Calculated properties

At the HSE06 hybrid DFT level, Bi2FeMoO7 (space group P41) shows a calculated least direct gap of 0.98 eV.

At the r2SCAN+U level, CoNbF6 (space group P-1) shows a calculated least direct gap of 0.81 eV.

At the HSE06 hybrid DFT level, Be2Al6O11 (space group P-1) shows a calculated least direct gap of 8.03 eV.

According to HSE06 hybrid DFT, reidite (zirconium silicate) has a calculated least direct gap of 6.08 eV.

According to HSE06 hybrid DFT, CsRbSrSi4 (space group P21) has a calculated least direct gap of 2.01 eV and a calculated band gap with spin-orbit coupling of 1.91 eV.

According to HSE06 hybrid DFT, calcium ferrite-type CaAl2O4 (space group Pnma) has a calculated least direct gap of 6.75 eV.

At the r2SCAN+rVV10 level, Sr2TiSiO6 (space group Fm-3m) shows a calculated least direct gap of 2.79 eV.

According to r2SCAN meta-GGA, Al3NbO6 (space group P-1) has a calculated least direct gap of 0.65 eV.

At the r2SCAN meta-GGA level, Sr2SnWO6 (space group P-62c) shows a calculated least direct gap of 0.69 eV.

At the HSE06 hybrid DFT level, TmCuZnAs2 (space group P3m1) (remark: 4f levels left out) shows a calculated least direct gap of 1.29 eV.

At the HSE06 hybrid DFT level, Mg3MoO6 (space group R3) shows a calculated least direct gap of 4.02 eV and a calculated band gap with spin-orbit coupling of 3.83 eV.

At the r2SCAN meta-GGA level, ordered In0.8Al0.2N (space group Cc) shows a calculated least direct gap of 0.78 eV.

At the HSE06 hybrid DFT level, GdBiO3 (space group P31m) shows a calculated least direct gap of 4.17 eV. In the lab, GdBiO3 (fluorite-type cubic, Fm-3m) shows a band gap of 2.25 eV (powder, UV-Vis diffuse reflectance).

At the HSE06 hybrid DFT level, Pb2ScOsO6 (space group C2/m) shows a calculated least direct gap of 2.15 eV.

According to HSE06 hybrid DFT, Sb2O3F4 (space group C2/c) has a calculated least direct gap of 3.80 eV.

At the r2SCAN+rVV10 level, Sc3Se5 (space group C2/m) shows a calculated least direct gap of 1.03 eV.